{"compound": "hcp Hf", "space_group": "P63/mmc", "method": "PET-OMAD-S (machine-learned potential)", "remark": "without LO-TO splitting", "highest-frequency Γ mode without LO–TO splitting [cm⁻¹]": 116}
{"compound": "Pt", "method": "SevenNet-l3i5 (machine-learned potential)", "volume [Å³/atom]": 15.7, "experimental value": "volume = 15.09 Å³/atom (diffraction)"}
{"compound": "rhombohedral BaTiO3", "system": "+1.5% axial strain in the [0001] direction", "method": "rigid-ion Morse (force field)", "remark": "doubtful", "energy difference ΔE with respect to the unstrained lattice [meV/atom]": 2.722, "longitudinal stress in uniaxial tension (+) or compression (−) [GPa]": 4.511}
{"compound": "tetragonal HfTaNbC3", "space_group": "I4mm", "method": "PBEsol", "remark": "without LO-TO splitting", "highest-frequency Γ mode without LO–TO splitting [cm⁻¹]": 648}
{"compound": "GaP", "system": "lattice parameters set to AlP values", "method": "PBEsol", "average nearest-neighbor distance ⟨dNN⟩ [Å]": 2.368, "average of the 4 shortest interatomic distances from the Ga site [Å]": 2.368}
{"compound": "tetragonal CrB", "space_group": "I41/amd", "method": "PET-OMAD-S (machine-learned potential)", "volume [Å³/atom]": 8.1, "experimental value": "CrB (Cmcm): volume = 8.50 Å³/atom (diffraction)"}
{"compound": "orthorhombic GaAlNP", "space_group": "Pmm2", "method": "PBEsol", "volume [Å³/atom]": 15.1}
{"compound": "δ′-LiAl3", "method": "PBEsol", "density of states within about 0.2 eV of the Fermi energy [states/eV per atom]": 0.327, "⟨vF⟩ [10⁵ m/s]": 11.54, "GH [GPa]": 43.44, "Hill-averaged Young's modulus [GPa]": 107.2, "elastic stiffness coefficient c11 [GPa]": 127.7, "elastic stiffness coefficient c12 [GPa]": 36.92}
{"compound": "tetragonal PtS", "space_group": "P42/mmc", "system": "biaxially strained by -1% in the (001) plane", "method": "PET-OMat-S (machine-learned potential)", "energy difference ΔE with respect to the unstrained lattice [meV/atom]": 1.459, "direction-averaged in-plane stress σip (positive for tension) [GPa]": -1.259}
{"compound": "TiTaC2", "space_group": "P4/mmm", "method": "PBEsol", "compression modulus [GPa]": 309}
{"compound": "beta-Si3N4", "space_group": "P63/m", "system": "initialized in the P63 phase", "method": "non-SCC DFTB (tight binding)", "ΔE (vs. P63/m phase) [meV/atom]": 0.00}
{"compound": "AlAs", "system": "+3% axial strain in the [110] direction", "method": "GW (G0W0 from PBE)", "calculated bandgap [eV]": 1.84, "experimental value": "unstrained AlAs (F-43m): band gap = 2.16 eV (298 K)"}